First-principles data

- rutile-type ZrO2, +1.2% (001) biaxial strain: rigid-ion Morse (force field) (remark: without LO-TO splitting) highest phonon wavenumber at q = 0 (without LO–TO splitting) 898 cm-1 [experiment: unstrained ZrO2 (monoclinic, P21/c): highest zone-centre phonon 757 cm⁻¹ (highest Raman-active mode, Raman spectroscopy)]
- LiCrS2 in C2/m, +0.8% (001) biaxial strain: MACE-MPA-0 (machine-learned potential) cell volume per atom 16 Å3/atom [experiment: unstrained LiCrS2 (P-3m1): volume 15.57 Å³/atom (diffraction)]
- ordered CrICl0.5Br1.5, ultrathin sheet, biaxially strained in plane by +0.5%: r2SCAN meta-GGA (remark: doubtful) valence band maximum below the vacuum level 6.8 eV
- Zn3S2Se in P3m1, P3m1 ordered phase, 17% dissimilar pairs: DFT (PBEsol) cell volume per atom 20 Å3/atom
- ordered Ge0.375Si0.625 in Cm: DFT-LDA (remark: doubtful) electron effective mass m* 0.26 m_e
- NaLaTi2O6 in I-42m, +2.4% (001) biaxial strain: MS2 calculated band gap 2.3 eV
- NiBr2 in P-3m1, at 3 GPa: rVV10 cell volume per atom 22 Å3/atom [experiment: NiBr2 (R-3m) at ambient pressure: volume 24.21 Å³/atom (diffraction)]
- TiNiGeSi in Pmn21: DFT (PBE) cell volume per atom 14 Å3/atom
- NbMoReWS8 in Pmm2: DFT-LDA cell volume per atom 17 Å3/atom
- Mg2PBr in R3m, -2% biaxial strain in the (11-20) plane: DFT (PBE) E_strained − E_unstrained 2.635 meV atom⁻¹, average in-plane normal stress (+ tensile, − compressive) -0.744 GPa
- B4P2AsSb in Cm: DFT-LDA calculated band gap 0.6 eV
- NiSnOF5 in C2/m: PBE+U unit-cell parameter a 9.347 Å, b lattice parameter 6.476 Å, length of lattice vector c 8.268 Å, angle between the a and c axes of the conventional cell 123.0 deg
- LiCaP in P-62m, +2% (0001) biaxial strain: rSCAN hole eff. mass (directional harmonic avg.) 0.352 m_e
- Li13Ge5 in P-3m1, lattice fixed to that of Li13Sn5: r2SCAN meta-GGA density of states N(E) averaged over approximately E_F ± 0.4 eV 0.180 states/eV per atom
- In2WO6 in P42/mnm: HSE06+D3(BJ)-ATM calculated band gap 2.9 eV
- Pb2SnTiO6 in Fm-3m, under 3 GPa: PBEsol+SOC cell volume per atom 13 Å3/atom
- YSc2N3 in Immm: rev-vdW-DF2 (remark: without LO-TO splitting) highest phonon wavenumber at q = 0 (without LO–TO splitting) 544 cm-1
- ordered GeS0.5Te0.5 in Cm, -2.25% (100) biaxial strain: DFT-LDA unit-cell parameter a 7.198 Å, b lattice parameter 3.868 Å, length of lattice vector c 6.606 Å, density 5.808 g cm⁻³, mean nearest-neighbor separation 2.557 Å, shortest Ge–neighbor distance in the first coordination shell 2.473 Å
- Li4SiCS6 in C2: PBE0@PBE calculated minimum direct energy gap 3.213 eV
- GaB2As3 in Imm2, -0.5% (001) biaxial strain: PW91 hole eff. mass (directional harmonic avg.) 0.202 m_e
- PtHgPb4 in I422: DFT (PBEsol) density of states N(E) averaged over approximately E_F ± 0.2 eV 0.389 states/eV per atom
- TaNbSb2 in Imm2: SevenNet-l3i5 (machine-learned potential) (remark: doubtful: it relaxed to a cell whose proportions differ from the given one's by over 8%) G_VRH 28.91 GPa, VRH-averaged elastic modulus E 80.55 GPa, Poisson's ratio (Hill) 0.393, aggregate compressional wave velocity V_P 4.031 km/s, transverse elastic wave velocity in the polycrystal 1.692 km/s, Debye temperature from elastic constants 205.6 K
- LiNaO in P4/nmm, -1.6% (001) biaxial strain: MACE-MPA-0+D3(BJ) (machine-learned potential) E_strained − E_unstrained 2.108 meV atom⁻¹, average in-plane normal stress (+ tensile, − compressive) -2.249 GPa
- CrMoO6 in Pm: rVV10 density 4.105 g cm⁻³, mean nearest-neighbor separation 1.722 Å, unit-cell parameter a 4.040 Å, b lattice parameter 3.583 Å, length of lattice vector c 7.015 Å, angle between the a and c axes of the conventional cell 103.6 deg